Simulation summary

Task: estimate the DFT (r2SCAN) result for TlCl3 (R-3c).
Answer: volume 26.6 Å³ per atom

Task: estimate the DFT (r2SCAN) result for monoclinic La-Ru-Sn compound LaRuSn (C2/m).
Answer: energy of formation -0.63 eV per atom

Task: estimate the DFT (r2SCAN) result for rhombohedral rubidium silver phosphide Rb3Ag3P2 (R-3m).
Answer: volume 28.7 Å³ per atom

Task: estimate the r²SCAN+U+V (U and V by linear response) result for rhombohedral ordered W0.5Mo0.5Cl3 (R32) (element: Mo).
Answer: largest moment of an atom by r2SCAN+U+V 2.17 μB

Q: What does diffusion Monte Carlo on cohesion (with LDA's fixed nodes, against r²SCAN+rVV10) give for monoclinic C2H9N5Cl2 (P21/c)?
A: The correction by diffusion Monte Carlo to the cohesive energy is -0.01 eV per atom.

Task: estimate the DFT (r2SCAN) result for tetragonal V-Ni-Pt compound V3Ni5Pt4 (I-4m2).
Answer: largest atomic moment 0.87 μB, magnetisation 0.00 T, size of the spin polarisation at Fermi level 0.0 % and lead of parallel spins over the best other order -16 meV per magnetic atom

Task: estimate the DFT (r2SCAN) result for trigonal lithium hafnium phosphide Li2HfP2 (P-3m1).
Answer: volume 16.8 Å³ per atom

Q: What does DFT (r2SCAN) give for FeCrS2 (P-3m1)?
A: The computed band gap is 0.00 eV.

Task: estimate the DFT (r2SCAN) result for GeS2 (I-42d).
Answer: volume 24.2 Å³ per atom
When it is measured, the volume is 22.88 Å³/atom (diffraction).

Q: What does hybrid DFT (HSE06) give for tetragonal lithium manganese nitride Li2MnN2 (I-4)?
A: The computed band gap is 1.02 eV.

Q: What does HSEsol give for tetragonal cesium lutetium iodide CsLuI4 (I41/a)?
A: The net moment is 0.00 μB per atom.

Task: estimate the DFT (r2SCAN) result for cubic sodium osmium oxide NaOsO3 (Pm-3m).
Answer: computed band gap 0.33 eV
When NaOsO3 (Pnma) is measured, the band gap is 0.1 eV (extrapolated to 0 K, by optical conductivity).